DFT results

wurtzite-stannite Cu2CdSiS4 by HSE06+D3 => a-axis lattice constant 7.538 Å, cell length b 6.392 Å, c-axis lattice parameter 6.192 Å [experiment: a = 7.609, b = 6.481, c = 6.249 Å (single crystal, 296 K, single-crystal XRD, on the paper's own axes)]
C40 TaSi2 (P6422) by AM05 => a-axis lattice constant 4.746 Å, c-axis lattice parameter 6.551 Å [experiment: a = 4.782, c = 6.569 Å (CrSi2 type, hexagonal)]
CsSbSe2 (P2_1/c) by rev-vdW-DF2 => a-axis lattice constant 7.610 Å, cell length b 10.149 Å, c-axis lattice parameter 7.512 Å, β 102.52 degrees
ilmenite FeTiO3 (R-3) by vdW-DF2 => a-axis lattice constant 5.166 Å, c-axis lattice parameter 14.453 Å [experiment: a = 5.088, c = 14.18 Å (ilmenite, 298 K, neutron diffraction)]
CsTmZnTe3 (Cmcm) by r2SCAN+D3 => a-axis lattice constant 4.344 Å, cell length b 16.810 Å, c-axis lattice parameter 11.511 Å [experiment: a = 4.347, b = 16.712, c = 11.516 Å (153 K, diffraction, on the paper's own axes)]
galenobismutite (PbBi2S4) by BLYP (remark: it relaxed far from the starting structure) => a-axis lattice constant 12.996 Å, cell length b 4.151 Å, c-axis lattice parameter 15.342 Å [experiment: a = 11.802, b = 4.076, c = 14.569 Å (diffraction, on the paper's own axes)]
KCu3S2 (C2/m) by r2SCAN0 => a-axis lattice constant 14.735 Å, cell length b 3.915 Å, c-axis lattice parameter 8.179 Å, β 113.45 degrees [experiment: a = 14.773, b = 3.946, c = 8.182 Å (single crystal, X-ray diffraction, on the paper's own axes)]
stannite Cu2CoSnS4 by DFT (PBEsol) => a-axis lattice constant 5.325 Å, c-axis lattice parameter 10.482 Å [experiment: a = 5.396 Å (tetragonal)]
NbI5 (P-1) by revPBE (remark: it relaxed far from the starting structure) => a-axis lattice constant 9.562 Å, cell length b 10.896 Å, c-axis lattice parameter 12.349 Å, lattice angle α 113.45 degrees, β 82.77 degrees, unit-cell parameter γ 120.74 degrees [experiment: a = 7.591, b = 10.322, c = 6.977 Å (X-ray diffraction, on the paper's own axes)]
CaC2 (I4/mmm) by RPBE => a-axis lattice constant 3.964 Å, c-axis lattice parameter 6.447 Å [experiment: a = 3.87, c = 6.37 Å (C11 tetragonal)]
EuMg2Sb2 (P-3m1) by r2SCAN+D3 => a-axis lattice constant 4.672 Å, c-axis lattice parameter 7.641 Å [experiment: a = 4.653, c = 7.667 Å (trigonal CaAl2Si2-type, single crystal, 6.6 K, single-crystal neutron diffraction)]
cubic Laves phase ScNi2 by optB88-vdW => a-axis lattice constant 6.885 Å [experiment: a = 6.926 Å (C15 Cu2Mg type)]